BN (space group F-43m, #216)
functional: PET-OMAD-S (machine-learned potential)
GH: 337.1 GPa
modulus of elasticity (Hill average): 772.5 GPa
C11: 707.3 GPa
C12: 191.8 GPa
C44: 403.4 GPa
VRH Poisson's ratio: 0.146
expt.: shear modulus = 405 GPa (cubic (c-BN)), Young's modulus = 909 GPa (cubic (c-BN)), C11 = 820 GPa (cubic (c-BN)), C12 = 190 GPa (cubic, 298 K), C44 = 480 GPa, Poisson's ratio = 0.15 (cubic)

ordered In0.5Sc0.5N (space group P-4m2, #115)
functional: LDA
theoretical bandgap: 1.32 eV

TaWVRu (space group F-43m, #216)
functional: MACE-MPA-0 (machine-learned potential)
minimum optical phonon frequency ω_min at the Γ point (imaginary modes negative): 133.3 1/cm

Pt3Ir (space group P-6m2), on the lattice of Ru3Ir
functional: PBEsol
intrinsic resistivity at 300 K: 13.7 micro-ohm cm